Task: estimate the DFT (PBEsol) result for CuAuLi4Sb2 (space group R3m, No. 160) ((0001)-plane biaxial strain: +3%) (remark: without LO-TO splitting).
Answer: ω_max(Γ) 389 1/cm

Task: estimate the r²SCAN+D3(BJ) result for Bi2Sb4Te9 (space group P-3m1, No. 164).
Answer: calculated smallest direct gap 0.392 eV

Task: estimate the PBE+rVV10L result for trigonal Te (space group P3121) (at 4.5 GPa).
Answer: mean atomic volume 30 Å3/atom
When Te (P3121) at ambient pressure is measured, the volume is 33.99 Å³/atom (diffraction).

Task: estimate the DFT (PBEsol) result for Al2Ga4P5As (space group Pmm2, No. 25).
Answer: effective mass of electrons 0.36 m_e